C₁₄H₂₄Ge₂ in C2/m, no. 12, at 2 GPa by rVV10 → average volume per atom 8.7 A^3/atom
C10H6Br2AgI4N2 in P-1, at 1 GPa by HSE06+D3(BJ) → average volume per atom 16.6 A^3/atom
Hg2SnS2Te in P3m1 by r2SCAN → average volume per atom 24.3 A^3/atom
wurtzite ZnTe in P63mc, -1% uniaxial strain along [11-20] by LDA → average volume per atom 27.7 A^3/atom; vs expt.: unstrained ZnTe (P63mc): volume 27.59 Å³/atom (diffraction)
C₃H₉Br₂ITe in C2/c, no. 15 by r2SCAN → average volume per atom 16.7 A^3/atom
CuSnSb₂ in I-42d, no. 122, at 3 GPa by PET-MAD-S 1.6 (machine-learned potential) → average volume per atom 28.0 A^3/atom
K₂InGaTe₄ in C2, no. 5 by HSE06 → average volume per atom 39.0 A^3/atom
Mg₄CuGa in I422, no. 97, at 4 GPa by PET-MAD-S 1.6 (machine-learned potential) → average volume per atom 17.7 A^3/atom